formula; space group; case; theory; remark; result; experiment
L12 FePt3; Pm-3m; -; revPBE; not the ground state; formation energy -0.2 eV per atom; formation enthalpy = -0.214 eV per atom (give or take 0.024)
trigonal TaWMo2N4; P3m1; -1.5% strain applied along the [0001] axis; GGA-PBEsol; -; mean transverse strain 0.384 %; -
CsPbSnI5; Fmmm; -; PBE0@PBE; -; computed band gap 3.1 eV; -
Nb2AlCN2; I4mm; -; SevenNet-l3i5 (machine-learned potential); -; "shear modulus (Hill average) 113.1 GPa; Young's modulus (Hill average) 298.0 GPa; elastic constant C11 375.6 GPa; elastic constant C12 199.4 GPa; elastic constant C13 199.5 GPa; elastic constant C33 535.6 GPa"; -